Calculated properties

A neutral H-site vacancy in YC3O6H3 (space group #160) (calculated in a cell of 26 atoms) was studied in HISS, where its calculated widest gap near the Fermi level equals 4.563 eV, its calculated gap between filled and empty levels equals 4.563 eV, its net spin moment of the cell equals 1 μB and its largest spin moment on one atom equals 0.244 μB.
Within DFT (r2SCAN), Mg4Zn4S5Te3 (space group P3m1) is found to have a calculated widest gap near the Fermi level of 0.597 eV and a calculated gap between filled and empty levels of 0.597 eV.
A neutral Cs interstitial in CsPbBiCl6 (space group P312) (27-atom cell) was studied in hybrid DFT (HSE06), where its calculated widest gap near the Fermi level equals 3.849 eV, its calculated gap between filled and empty levels equals 0.117 eV, its net spin moment of the cell equals 1 μB and its largest spin moment on one atom equals 0.114 μB.
Li2MnBr5 (space group #8) was studied in hybrid DFT (HSE06), where its calculated widest gap near the Fermi level equals 2.068 eV, its calculated gap between filled and empty levels equals 1.644 eV and its largest spin moment on one atom equals 4.009 μB.
S substituting for O in Sc2ZnO4 spinel (12.5% S-doped) was studied in DSH, where its calculated widest gap near the Fermi level equals 4.643 eV and its calculated gap between filled and empty levels equals 4.643 eV.
V substituting for Mg (3-fold site) in Mg3BN3 (space group P63/mmc) (1 in 24) was studied in OFR2 (remark: doubtful: the moment doesn't fit the electron count, so bands are partly filled on this k-mesh), where its calculated widest gap near the Fermi level equals 1.157 eV and its calculated gap between filled and empty levels equals 0.000 eV.
Within AM05, a neutral O-site vacancy (site 1 of 3) in theta-Al2O3 (calculated in a cell of 30 atoms) is found to have a calculated widest gap near the Fermi level of 3.619 eV and a calculated gap between filled and empty levels of 3.619 eV. In the lab, undoped Al2O3 (θ, C2/m) shows a band gap of 7.4 eV.
Within r2SCAN+rVV10, Mn substituting for Si (site 1 of 7) in 21R-SiC (space group R3m) (3.57% Mn) is found to have a calculated widest gap near the Fermi level of 0.567 eV and a calculated gap between filled and empty levels of 0.000 eV. In the lab, undoped SiC (21R, R3m) shows a band gap of 2.86 eV (4.2 K, indirect, exciton gap (exciton binding energy not added)).
Within DFT (LDA), wurtz-stannite Ag2CdSiS4 is found to have a calculated widest gap near the Fermi level of 1.198 eV and a calculated gap between filled and empty levels of 1.198 eV. Experimentally, it has a band gap of 2.56 eV (powder, diffuse reflectance).
Within r2SCAN+D4, Cd substituting for Ga in In5GaP2As4 (space group #156) (1/4 substitution) is found to have a calculated widest gap near the Fermi level of 0.375 eV and a calculated gap between filled and empty levels of 0.000 eV.
Within AM05, In substituting for Zn in Ca3ZnMnO6 (space group #167) (1/4 substitution) (remark: not the ground state) is found to have a calculated widest gap near the Fermi level of 1.422 eV and a calculated gap between filled and empty levels of 0.000 eV.
Br substituting for S (next to 2 Ag and 2 Pt) in Pt2AgS4 (space group #10) (1/16 substitution) was studied in hybrid DFT (HSE06), where its calculated widest gap near the Fermi level equals 0.593 eV and its calculated gap between filled and empty levels equals 0.000 eV.
PbO (space group #129) was studied in hybrid DFT (HSE06), where its calculated widest gap near the Fermi level equals 2.009 eV and its calculated gap between filled and empty levels equals 2.009 eV. In the lab, PbO (P4/nmm) shows a band gap of 1.94 eV (an indirect gap, at 300 K, by optical absorption, on a single crystal).
Within hybrid DFT (HSE06), Nb substituting for Se in Li4SeO5 (space group #15) (1/4 substitution) is found to have a calculated widest gap near the Fermi level of 4.483 eV, a calculated gap between filled and empty levels of 0.225 eV, a net spin moment of the cell of 1 μB and a largest spin moment on one atom of 0.249 μB.
Within hybrid DFT (HSE06), W substituting for Mo in PrTlMo2O8 (space group P4/nnc) (1 in 4) (remark: doubtful) is found to have a calculated widest gap near the Fermi level of 3.909 eV and a calculated gap between filled and empty levels of 3.909 eV.
BaSrAl4O8 (space group #44) was studied in RS-DDH, where its calculated widest gap near the Fermi level equals 7.695 eV and its calculated gap between filled and empty levels equals 7.695 eV.
Cd substituting for Zn (next to 4 Se) in Zn4SSe3 (space group #38) (1/16 substitution) was studied in LMBJ, where its calculated widest gap near the Fermi level equals 2.752 eV and its calculated gap between filled and empty levels equals 2.752 eV.
S substituting for B (site 2 of 4) in beta-B3Si (1/48 substitution) was studied in r2SCAN+D3(BJ)-ATM, where its calculated widest gap near the Fermi level equals 0.732 eV and its calculated gap between filled and empty levels equals 0.000 eV. Experiment gives undoped B3Si (Imma) a band gap of 2.0 eV (diffuse reflectance).
Pb2SeTe (space group #123) was studied in HSEsol, where its calculated widest gap near the Fermi level equals 0.717 eV and its calculated gap between filled and empty levels equals 0.717 eV. Experimentally, PbSe0.5Te0.5 (alloy, Fm-3m) has a band gap of 0.3 eV (300 K, optical gap).
Ag2ZnSnS4 (space group #121) was studied in DD-RSH-CAM, where its calculated widest gap near the Fermi level equals 1.770 eV and its calculated gap between filled and empty levels equals 1.770 eV.
Within DD-RSH-CAM, Rb2Sb2SSe3 (space group #1) is found to have a calculated widest gap near the Fermi level of 2.747 eV and a calculated gap between filled and empty levels of 2.747 eV.
Within DSH, neutral H at an interstitial site in TlCdSbCl6 (space group #149) (calculated in a cell of 27 atoms) (remark: doubtful) is found to have a calculated widest gap near the Fermi level of 3.077 eV.
Within MS1, Au substituting for P (site 4 of 4) in black ZnP2 (1/16 substitution) is found to have a calculated widest gap near the Fermi level of 0.234 eV and a calculated gap between filled and empty levels of 0.234 eV. As measured, undoped ZnP2 (black modification (type 2), P21/c) has a band gap of 1.6 eV (single crystal, 2 K, from D exciton series, E perpendicular to c).
Within DFT-PBEsol, K substituting for Cs (site 3 of 4) in Cs2PbO2 (space group P-1) (1 in 16) is found to have a calculated widest gap near the Fermi level of 1.818 eV and a calculated gap between filled and empty levels of 1.818 eV.
Within PBEsol0, Hg substituting for Cd (site 5 of 5) in Cd5Zn3S6Te2 (space group #160) (1/15 substitution) is found to have a calculated widest gap near the Fermi level of 0.859 eV and a calculated gap between filled and empty levels of 0.859 eV.
1T-PtS2 (space group #164) was studied in HSE06+D3(BJ) (remark: doubtful: it relaxed to a cell whose proportions differ from the given one's by over 8%), where its calculated widest gap near the Fermi level equals 0.606 eV and its calculated gap between filled and empty levels equals 0.606 eV. In experiments on PtS2 (P-3m1), the band gap is 0.7 eV (powder, quoted from Hulliger).
Within hybrid DFT (HSE06), Te substituting for S (next to 4 Zn) in CdZn3S3Se (space group #38) (1/12 substitution) is found to have a calculated widest gap near the Fermi level of 2.252 eV and a calculated gap between filled and empty levels of 2.252 eV.
A neutral S-site vacancy (next to 1 Cd, 2 Mg and 1 Zn) in MgCdZnS3 (space group #8) (calculated in a cell of 36 atoms) was studied in DFT-PBEsol, where its calculated widest gap near the Fermi level equals 2.030 eV and its calculated gap between filled and empty levels equals 2.030 eV.
Within hybrid DFT (HSE06), Cs2H2Hg3OI8 (space group P1) is found to have a calculated widest gap near the Fermi level of 2.752 eV and a calculated gap between filled and empty levels of 2.752 eV.
Within r2SCAN+D3(BJ), Mo substituting for Sc (site 1 of 2) in Sc2S3 (space group #70) (1/16 substitution) is found to have a calculated widest gap near the Fermi level of 0.766 eV and a calculated gap between filled and empty levels of 0.766 eV. In experiments on undoped Sc2S3 (Fddd), the band gap is 2.8 eV.
Neutral antisite Se on the S sublattice in Cd2Zn3SSe4 (space group #5) (calculated in a cell of 40 atoms) was studied in SG4, where its calculated widest gap near the Fermi level equals 0.930 eV and its calculated gap between filled and empty levels equals 0.930 eV.
Within hybrid DFT (HSE06), Cd substituting for Cu in KCuS (space group Pnma) (1 in 8) is found to have a calculated widest gap near the Fermi level of 1.658 eV, a calculated gap between filled and empty levels of 0.602 eV, a net spin moment of the cell of 1 μB and a largest spin moment on one atom of 0.162 μB.